Computed values

According to HSE06, ZrPd$_{2}$P$_{2}$ (space group P$\bar{3}$m1) has a bulk modulus of 158 GPa.
According to PET-MAD-S 1.6 (machine-learned potential), MgCdSeS (space group P1) has a bulk modulus of 50 GPa.
According to PBEsol, Y$_{3}$OsZn$_{2}$ (space group P4/mmm) has a bulk modulus of 84 GPa.
At the PET-OMAD-S (machine-learned potential) level, Ba$_{6}$SrMg$_{2}$Ca$_{3}$ (space group Imm2) shows a bulk modulus of 12 GPa.
At the MACE-MPA-0 (machine-learned potential) level, RbLi2ScSb2 (space group P-3m1) shows a bulk modulus of 25 GPa.
At the PET-OMat-S (machine-learned potential) level, V$_{5}$Al (space group Cmmm) shows a bulk modulus of 162 GPa.
At the PET-OMAD-S (machine-learned potential) level, NbMo (space group Pm-3m) shows a bulk modulus of 201 GPa.
According to PET-MAD-S 1.6 (machine-learned potential), Sr$_{2}$AuP (space group R3m) has a bulk modulus of 40 GPa.
According to PBEsol, TiAgCu2 (space group Fm-3m) has a bulk modulus of 151 GPa.
According to EAM (force field), Co$_{2}$Al$_{3}$ (space group P$\bar{3}$m1) has a bulk modulus of 93 GPa.
According to SevenNet-l3i5 (machine-learned potential), LaIn$_{2}$BiTe$_{4}$ (space group P2/m) has a bulk modulus of 21 GPa.
According to PET-OMat-S (machine-learned potential), ZnTl$_{2}$SnAs$_{4}$ (space group I$\bar{4}$2m) has a bulk modulus of 43 GPa.
At the PBEsol level, Cs2SSe4TeV2 (space group P1) shows a bulk modulus of 15 GPa.
According to HSE06, Be$_{2}$Zn$_{3}$CdSe$_{2}$S$_{2}$Te$_{2}$ (space group P1) has a bulk modulus of 61 GPa.
According to PBEsol, cristobalite-type BPO4 (space group I-4) (at 4 GPa) has a bulk modulus of 70 GPa. In experiments on BPO4 (I-4), the bulk modulus is 56 GPa (powder, high-pressure X-ray diffraction).
At the PBEsol level, TiNbMoPt (space group F$\bar{4}$3m) shows a bulk modulus of 224 GPa.
According to PBEsol, Re$_{2}$As$_{3}$P$_{5}$ (space group P1) has a bulk modulus of 147 GPa.
According to MACE-MPA-0 (machine-learned potential), La2PdCu (space group Fm-3m) has a bulk modulus of 54 GPa.
At the SevenNet-l3i5 (machine-learned potential) level, LaYCN$_{2}$O$_{2}$ (space group P3m1) shows a bulk modulus of 110 GPa.
At the PET-MAD-S 1.6 (machine-learned potential) level, InGaAlBAsN3 (space group P1) shows a bulk modulus of 152 GPa.
According to EAM (force field), TaMoCo6 (space group P4/mmm) has a bulk modulus of 186 GPa.
At the PET-OMat-S (machine-learned potential) level, Pt$_{7}$Au (space group Fm$\bar{3}$m) shows a bulk modulus of 234 GPa.
At the MACE-MPA-0 (machine-learned potential) level, BaRhGa$_{3}$ (space group I4mm) shows a bulk modulus of 46 GPa.
According to HSE06, CsNaIn2Br4 (space group P2/m) has a bulk modulus of 14 GPa.